Simulation summary

In experiments on bulk Y2O3 (Ia-3), the band gap is 5.6 eV (approximate). According to PBEsol, the (0001) surface of A-type Y2O3 (P-3m1) (5.8 Å film) has a calculated Eg^dir of 4.130 eV. At the HSE06@PBE level, the (010) facet of ordered In0.5Al0.5P0.25As0.75 (Cm, #8) (10.2 Å thick film) shows a calculated Eg^dir of 1.828 eV. When bulk CsI (Pm-3m) is measured, the band gap is 6.4 eV. According to HSE06, the (110) facet of CsCl-type cesium iodide (6.4 Å thick film) has a calculated Eg^dir of 4.412 eV. According to PBEsol+D3, a nanosheet of ZnGeBr6 (R3, #146) (5-layer) has a calculated Eg^dir of 1.115 eV. When bulk GaAs (sphalerite, F-43m) is measured, the band gap is 1.43 eV (at Γ). According to HSE06@PBE, the (110) surface of zinc-blende GaAs (F-43m) (6.0 Å film) has a calculated Eg^dir of 1.545 eV. According to PBE0@PBE, the (110) surface of HfSiO4 (F-43m) (5.8 Å film) has a calculated Eg^dir of 3.479 eV. As measured, bulk CdGeAs2 (I-42d) has a band gap of 0.53 eV. At the r²SCAN+D3(BJ)-ATM level, the (110) facet of chalcopyrite cadmium germanium arsenide (I-42d, #122) (12.6 Å thick film) shows a calculated Eg^dir of 1.025 eV. Experiment gives bulk SiC (cubic, F-43m) a smallest direct gap of 6.0 eV (300 K). At the PBEsol+D3(BJ) level, the (110) surface of 3C-SiC (F-43m) (7.7 Å film, hydrogen-capped) shows a calculated Eg^dir of 2.084 eV. In the lab, LiNbO3 (R3c) shows a smallest direct gap of 3.8 eV (single crystal, optical absorption). According to optB88-vdW, ilmenite LN has a calculated Eg^dir of 3.837 eV. According to vdW-DF-cx, zincblende boron antimonide has a calculated Eg^dir of 2.554 eV. At the RPBE level, the (010) facet of Pb6S5Se (C2/m, #12) (18.9 Å thick film) shows a calculated Eg^dir of 0.162 eV. According to r2SCAN, InGaTe5 (I-4, #82) has a calculated Eg^dir of 1.486 eV. At the r²SCAN+D3(BJ) level, the (100) facet of Al3P2As (I-4m2, #119) (7.9 Å thick film) shows a calculated Eg^dir of 1.993 eV. In experiments on ZnS (P63mc), the band gap is 3.91 eV (2H, 2 K, gap at Gamma). According to HSE06@PBE, wurtzite zinc(II) sulfide (P6_3mc, #186) has a calculated Eg^dir of 3.196 eV. In experiments on bulk Ge2SSe (alloy, Pnma), the smallest direct gap is 1.38 eV (polarised absorption and photoreflectance). At the HSE06@PBE level, a sheet of Ge2SSe (Pmc21) (1 layer) shows a calculated Eg^dir of 1.879 eV. In the lab, LaLuO3 (perovskite, Pnma) shows an optical gap of 5.6 eV. According to PBEsol, LaLuO3 (lanthanum lutetium oxide) (P3m1, #156) has a calculated Eg^dir of 4.331 eV. According to HSE06, the (11-20) facet of AuCu3OS (R3m, #160) (13.1 Å thick film) has a calculated Eg^dir of 2.181 eV. According to HSE06, the (100) facet of BaCdPF (P4/nmm, #129) (13.1 Å thick film) has a calculated Eg^dir of 1.812 eV. In the lab, GaTe (C2/m) shows a band gap of 1.67 eV (nanostructure, 4 layers, room-temperature photoluminescence peak). At the PBE+D3 level, a nanosheet of m-gallium(II) telluride (1-layer) shows a calculated Eg^dir of 1.429 eV. At the PBEsol level, the (10-10) surface of AlGaN2 (R-3m) (4.3 Å film) shows a calculated Eg^dir of 0.191 eV. At the PBEsol+D3(BJ) level, a nanosheet of CaBiS2F (P4/nmm, #129) (2-layer) shows a calculated Eg^dir of 0.441 eV. According to HSE06@PBE, the (11-20) facet of ordered Sn0.25Si0.75 (R3m, #160) (6.1 Å slab, dangling bonds saturated with H) has a calculated Eg^dir of 2.072 eV. According to HSE06, the (0001) facet of 4H-germanium (6.7 Å slab, dangling bonds saturated with H) has a calculated Eg^dir of 1.288 eV. According to HSE06@PBE, SnPtS2Se2 (C2/m) has a calculated Eg^dir of 1.566 eV.